Computed values

Mg<sub>2</sub>NiGaO<sub>6</sub> (No. 146) by MACE-MPA-0 (machine-learned potential) => volume per atom 10 Å^3/atom
MnFeCoNi (No. 47) by PET-OMat-S (machine-learned potential) => volume per atom 11 Å^3/atom
ordered Ge<sub>0.5</sub>Sn<sub>0.5</sub>S<sub>0.5</sub>Te<sub>0.5</sub> (No. 123) by r²SCAN => volume per atom 26 Å^3/atom
PdTiNi<sub>2</sub>Ge<sub>2</sub> (No. 187) by PBEsol => volume per atom 14 Å^3/atom
Cr2Ru3Rh3Hg4 (Pmmm) by MACE-MPA-0 (machine-learned potential) => volume per atom 16 Å^3/atom
Sn3GeSi2 (C2221) by HSE06 => volume per atom 28 Å^3/atom
IrSnTe<sub>4</sub> (No. 10), P2/m chemical order, 67% hetero-pairs by PBEsol => volume per atom 27 Å^3/atom
Zn<sub>2</sub>VSe<sub>4</sub> (No. 82), (001)-plane biaxial strain: +1.2% by r²SCAN => volume per atom 25 Å^3/atom
CsCl-type AgCd, (001)-plane biaxial strain: +2.25% by WC => volume per atom 18 Å^3/atom [measured: unstrained AgCd (Pm-3m): volume 18.46 Å³/atom (diffraction)]
Nb<sub>2</sub>MoO<sub>6</sub> (No. 163) by r²SCAN => volume per atom 11 Å^3/atom
Pb<sub>2</sub>CdSeO<sub>6</sub> (No. 225) by r2SCANh => volume per atom 13 Å^3/atom
NbWB<sub>2</sub> (No. 1), P1 chemical order, 60% hetero-pairs by r²SCAN => volume per atom 11 Å^3/atom
CoCu<sub>2</sub> (No. 164), (0001)-plane biaxial strain: -3% by MEAM (force field) => volume per atom 11 Å^3/atom
ordered PbTe<sub>0.5</sub>Se<sub>0.5</sub> (No. 123) by LDA => volume per atom 27 Å^3/atom
C<sub>14</sub>H<sub>14</sub>N<sub>4</sub>O<sub>4</sub> (No. 2) by HSE06+D3(BJ) => volume per atom 10 Å^3/atom [measured: volume 9.93 Å³/atom (298 K, diffraction)]
FePt<sub>3</sub>Ni<sub>12</sub> (No. 123), pressurized to 6 GPa by r²SCAN => volume per atom 11 Å^3/atom